crystal & symmetry & functional & lattice parameter along the a axis [Å] & c-axis length [Å] & experiment \\
\hline
ZrIrSn & P-62c & BLYP & 7.479 & 7.581 & a = 7.321, c = 7.322 Å (single crystal, single-crystal X-ray diffraction) \\